Calculated properties

LC-ωPBE gives neutral interstitial Cu (Cu_i) in RbGaF3 (P1) (30 atoms/cell) (remark: doubtful) a calculated largest spacing between adjacent energy levels near the Fermi level of 6.700 eV.
r2SCAN predicts that anti-K2NiF4-type Ca4Bi2O has a calculated largest spacing between adjacent energy levels near the Fermi level of 1.188 eV and a calculated HOMO-LUMO energy gap ΔE_HL of 1.188 eV.
HSE06 predicts that SrLaAuSTe2 (Cmcm) has a calculated largest spacing between adjacent energy levels near the Fermi level of 1.446 eV and a calculated HOMO-LUMO energy gap ΔE_HL of 1.446 eV.
HSE06 gives Cd4Zn2S5Te (Cm) a calculated largest spacing between adjacent energy levels near the Fermi level of 1.253 eV and a calculated HOMO-LUMO energy gap ΔE_HL of 1.253 eV.
HSE06 predicts that Sn at the In position (Sn_In) (site 2 of 3) in In3P2As (P-4m2) (substitution level 1/24) has a calculated largest spacing between adjacent energy levels near the Fermi level of 0.773 eV and a calculated HOMO-LUMO energy gap ΔE_HL of 0.000 eV.
HSE06 predicts that Al at the Hg position (Al_Hg) (site 1 of 2) in CuHg2BS4 (I-4) (substitution level 1/8) (remark: doubtful: the k-mesh, or the interpolation on it, may be too coarse) has a calculated largest spacing between adjacent energy levels near the Fermi level of 1.180 eV.
r2SCAN+D4 gives neutral antisite Cd on the Au sublattice (Cd_Au) in CsAuCdSe2 (C2/m) (30 atoms/cell) a calculated largest spacing between adjacent energy levels near the Fermi level of 1.756 eV and a calculated HOMO-LUMO energy gap ΔE_HL of 0.000 eV.
HSE06 predicts that Ge at the Al position (Ge_Al) (4-fold site) in brownmillerite dicalcium aluminate (substitution level 1/8) has a calculated largest spacing between adjacent energy levels near the Fermi level of 1.762 eV, a calculated HOMO-LUMO energy gap ΔE_HL of 1.701 eV, a total spin magnetic moment of the cell of 1 μ_B and a highest spin magnetic moment among all atomic sites of 0.165 μ_B.
PBEsol predicts that P substituting for As in K2NaInAs2 (C2/c) (1 in 8) has a calculated largest spacing between adjacent energy levels near the Fermi level of 0.717 eV and a calculated HOMO-LUMO energy gap ΔE_HL of 0.717 eV.
r2SCAN predicts that neutral antisite Zr on the Sn sublattice (Zr_Sn) (site 1 of 2) in Au4Hf2ZrSn4 (I-42m) (33 atoms/cell) has a calculated largest spacing between adjacent energy levels near the Fermi level of 0.360 eV and a calculated HOMO-LUMO energy gap ΔE_HL of 0.360 eV.
HISS gives neutral antisite Hf on the Ge sublattice (Hf_Ge) in HfGe3Si2N8 (R3m) (28 atoms/cell) a calculated largest spacing between adjacent energy levels near the Fermi level of 3.624 eV and a calculated HOMO-LUMO energy gap ΔE_HL of 3.624 eV.
HSE12s predicts that Na substituting for La in fergusonite LaNbO4 (C2/c) (1 in 4) has a calculated largest spacing between adjacent energy levels near the Fermi level of 3.937 eV, a calculated HOMO-LUMO energy gap ΔE_HL of 0.147 eV, a total spin magnetic moment of the cell of 2 μ_B and a highest spin magnetic moment among all atomic sites of 0.508 μ_B. Measurements on undoped LaNbO4 (monoclinic fergusonite, C2/c) find a band gap of 4.35 eV (powder, UV-vis diffuse reflectance).
rSCAN gives B3 beryllium sulfide a calculated largest spacing between adjacent energy levels near the Fermi level of 3.578 eV and a calculated HOMO-LUMO energy gap ΔE_HL of 3.578 eV. Measurements on it find a band gap of 5.5 eV.
LDA gives Fe substituting for Zn in ZnO2 (Pa-3) (25% Fe) (remark: doubtful: the moment doesn't fit the electron count, so bands are partly filled on this k-mesh) a calculated largest spacing between adjacent energy levels near the Fermi level of 0.759 eV and a calculated HOMO-LUMO energy gap ΔE_HL of 0.000 eV. As measured, ZnO2 (Pa-3) has a band gap of 4.6 eV (nanostructure, optical absorption).
HSE06 gives Sr at the Ba position (Sr_Ba) in rock-salt barium polonide (substitution level 1/16) a calculated largest spacing between adjacent energy levels near the Fermi level of 2.088 eV and a calculated HOMO-LUMO energy gap ΔE_HL of 2.088 eV.
M06-HF gives Hg3AsS4Br (P63mc) a calculated largest spacing between adjacent energy levels near the Fermi level of 7.303 eV and a calculated HOMO-LUMO energy gap ΔE_HL of 7.303 eV. As measured, it has an optical gap of 2.43 eV (taken as an indirect gap, at room temperature, from a Tauc plot of absorption, on a single crystal).